| compound | symmetry | theory | atomic volume [A^3/atom] | lab value |
|---|---|---|---|---|
| Al1 As4 Ge1 In1 Mg1 | I-4 | r²SCAN | 25.0 | - |
| GeB2O5 | C2 | r²SCAN | 10.0 | - |
| Ge1 Se4 Zn2 | I-42m | r2SCAN+rVV10 | 24.0 | - |
| Cd2Zn3InGa4As5S5 | Pmm2 | r²SCAN | 22.8 | - |
| Cs4BaSr3Sb3AsO12 | R3 | r²SCAN | 24.3 | - |
| LiNbMoS4 | P2/m | HSE06+D3 | 15.6 | - |
| Sr5La19Bi3S29 | P1 | r²SCAN | 25.4 | - |
| cubic pyrochlore Cd<sub>2</sub>Nb<sub>2</sub>O<sub>7</sub> | - | r²SCAN | 12.7 | volume 12.67 Å³/atom (diffraction) |